formula; space group; case; measured; functional; result
Sm-type Li; -; +2% uniaxial strain along [0001], other dimensions held; -; DFT-PBEsol; "density of states within about 0.2 eV of the Fermi level 0.495 states/eV per atom; mean Fermi velocity 7.754 10⁵ m/s"
orthorhombic RuAg3; Cmmm, orthorhombic; -; -; PW91; net moment 0.2 μB/atom
B3 AlP; -; -; -; SevenNet-l3i5 (machine-learned potential); volume 21 Å³/atom
orthorhombic ZrAs2; Pnma, orthorhombic; -; volume 18.87 Å³/atom (diffraction); vdW-DF2; volume 22 Å³/atom
PtSe2; P-3m1; on the lattice of PtS2; PtSe2 (layered, P-3m1): C33 31.8 GPa (film, low-frequency Raman and coherent phonon spectroscopy); PBE+D3(BJ); "elastic constant C33 153.7 GPa; elastic constant C44 98.98 GPa"
rhombohedral SrCdF4; R-3m, rhombohedral; at 12 GPa; -; MACE-MPA-0 (machine-learned potential); volume 14 Å³/atom
tetragonal Sr2ZrSnO6; P4/mmm, tetragonal; -; -; DFT (LDA); "density 5.950 g/cm³; mean distance to the nearest neighbour 2.193 Å; lattice constant a 5.734 Å; lattice constant c 4.084 Å; mean distance from the Sn site to its 6 nearest neighbours 2.023 Å"
1T'-TaTe2; C2/m, monoclinic; -; -; LDA+SOC; density of states within about 0.2 eV of the Fermi level 0.399 states/eV per atom